Computed values

With DFT (r2SCAN), we obtain for Fe2AlB2 MAB phase a volume per atom of 9.1 Å³/atom. When it is measured, the volume is 9.28 Å³/atom (diffraction).
Calculations on a neutral Br vacancy in a sheet of LuH2Br (32-atom cell) with DFT (PBEsol) yield an E_vac − E_CBM of 3.53 eV.
With DFT (r2SCAN), we obtain for Cd1 Pb4 S2 Te3 [Imm2, orthorhombic] (remark: doubtful) a directional harmonic mean hole mass ⟨1/mh*⟩⁻¹ of 0.252 m_0.
With DFT (r2SCAN), we obtain for the (10-10) surface of Ta2NbP3 [R32] (4.9 Å film) a mean density of states in a window of roughly ±0.2 eV centred on EF of 0.721 states/eV per atom.
Calculations on a neutral C interstitial in Ca2 Ga7 Zn1 [P-4m2, tetragonal] (supercell size: 30 atoms, reference: pure elements) with DFT (PBEsol) yield a formation energy of 2.74 eV.
Calculations on Mn2FeIr [Fm-3m] with DFT (r2SCAN) yield a mean density of states in a window of roughly ±0.4 eV centred on EF of 0.661 states/eV per atom, a spin polarization near the Fermi level of 89.37 %, a max. atomic spin moment ms of 3.526 Bohr magnetons and a mixing energy relative to Fe3Ir and Mn3Ir in the Fm-3m structure of 75.14 meV/atom.
Calculations on a neutral Sr vacancy in SrPb2O2Cl2 [C2/m] (28-atom cell, from the pure elements) with DFT (LDA) (remark: doubtful: it includes the strain energy of another functional's geometry) yield a formation energy of 8.05 eV.
With rev-vdW-DF2, we obtain for Ba4 Bi7 Sb1 [P2/m, monoclinic] a calculated bandgap of 0.00 eV.